First-principles data

r2SCAN predicts that M-type hexaferrite BaM (remark: without LO-TO splitting) has a highest phonon wavenumber at q = 0 (without LO–TO splitting) of 688 cm^-1. Experiment gives BaFe12O19 (M-type hexaferrite (magnetoplumbite), P63/mmc) a highest zone-centre phonon of 720 cm⁻¹ (film, Raman scattering).
LDA gives γ-copper monobromide (remark: without LO-TO splitting) a highest phonon wavenumber at q = 0 (without LO–TO splitting) of 159 cm^-1. When it is measured, the highest zone-centre phonon is 138 cm⁻¹ (single crystal, 80 K, Raman).
optB86b-vdW predicts that KF in Fm-3m (remark: without LO-TO splitting) has a highest phonon wavenumber at q = 0 (without LO–TO splitting) of 192 cm^-1. Measurements on it find a highest zone-centre phonon of 185.8 cm⁻¹.
vdW-DF2 gives rutile-type zinc(II) fluoride (remark: without LO-TO splitting) a highest phonon wavenumber at q = 0 (without LO–TO splitting) of 477 cm^-1. In the lab, ZnF2 (P42/mnm) shows a highest zone-centre phonon of 522 cm⁻¹ (rutile, B2g Raman).
vdW-DF-cx predicts that rock-salt rubidium bromide (remark: without LO-TO splitting) has a highest phonon wavenumber at q = 0 (without LO–TO splitting) of 87 cm^-1. Experimentally, RbBr (Fm-3m) has a highest zone-centre phonon of 88 cm⁻¹ (film, far-infrared transmission).
vdW-DF-cx predicts that holmium(III) phosphate in I4_1/amd, No. 141 (remark: without LO-TO splitting) has a highest phonon wavenumber at q = 0 (without LO–TO splitting) of 1038 cm^-1. Measurements on it find a highest zone-centre phonon of 1057 cm⁻¹ (Raman).
r2SCAN predicts that α-KHF2 in I4/mcm (remark: without LO-TO splitting) has a highest phonon wavenumber at q = 0 (without LO–TO splitting) of 1365 cm^-1. When it is measured, the highest zone-centre phonon is 1450 cm⁻¹ (infrared absorption between 90 and 293 K).
vdW-DF3-opt2 predicts that rock-salt calcium monosulfide in Fm-3m, No. 225 (remark: without LO-TO splitting) has a highest phonon wavenumber at q = 0 (without LO–TO splitting) of 234 cm^-1. In the lab, CaS (Fm-3m) shows a highest zone-centre phonon of 229 cm⁻¹ (single crystal, infrared reflection).
PBE gives cadmium silicon diphosphide in I-42d, No. 122 (remark: without LO-TO splitting) a highest phonon wavenumber at q = 0 (without LO–TO splitting) of 459 cm^-1.
r²SCAN-L predicts that zero-dimensional perovskite tetracesium lead hexabromide in R-3c, No. 167 (remark: without LO-TO splitting) has a highest phonon wavenumber at q = 0 (without LO–TO splitting) of 121 cm^-1. Experiment gives Cs4PbBr6 (R-3c) a highest zone-centre phonon of 126 cm⁻¹ (film, Raman spectroscopy).
HSE06+D3 predicts that Ti2InC in P63/mmc (remark: without LO-TO splitting) has a highest phonon wavenumber at q = 0 (without LO–TO splitting) of 687 cm^-1.
PBEsol gives magnesium aluminium oxide spinel in Fd-3m, No. 227 (remark: without LO-TO splitting) a highest phonon wavenumber at q = 0 (without LO–TO splitting) of 742 cm^-1. In experiments on it, the highest zone-centre phonon is 768 cm⁻¹ (cubic spinel, single crystal, confocal Raman).
r²SCANh gives spinel zinc gallium oxide in Fd-3m, No. 227 (remark: without LO-TO splitting) a highest phonon wavenumber at q = 0 (without LO–TO splitting) of 725 cm^-1. As measured, ZnGa2O4 (Fd-3m) has a highest zone-centre phonon of 714 cm⁻¹ (Raman).
r²SCAN0 gives 1T-ZrSe2 in P-3m1 (remark: without LO-TO splitting) a highest phonon wavenumber at q = 0 (without LO–TO splitting) of 263 cm^-1.
HSEsol predicts that caesium sulphate in Pnma, No. 62 (remark: without LO-TO splitting) has a highest phonon wavenumber at q = 0 (without LO–TO splitting) of 1179 cm^-1.
PBE+D3 predicts that rhombohedral Bi2Te3 in R-3m (remark: without LO-TO splitting) has a highest phonon wavenumber at q = 0 (without LO–TO splitting) of 141 cm^-1. As measured, it has a highest zone-centre phonon of 138.7 cm⁻¹ (rhombohedral tetradymite-type, single crystal, 15 K, polarized Raman).